C6H18F4GeP2 (P21/c): calculated and measured properties

### Volume
| source | value | notes |
|---|---|---|
| r²SCAN+rVV10 | 9.16 Å³/atom | calculated |
| measured | 9.65 Å³/atom | 100 K, diffraction |